1. Sr2PbO4 (space group I4/mmm), on the lattice of Sr2GeO4: DFT (PBEsol) theoretical lowest direct bandgap 3.358 eV; vs expt.: unstrained Sr2PbO4 (orthorhombic Pbam): band gap = 1.75 eV (powder, 300 K, UV-Vis diffuse reflectance)
2. Cd6HgSe3Te4 (space group R3m): HSEsol theoretical lowest direct bandgap 0.696 eV, harmonic average of the effective mass of holes over crystal directions 0.219 m_e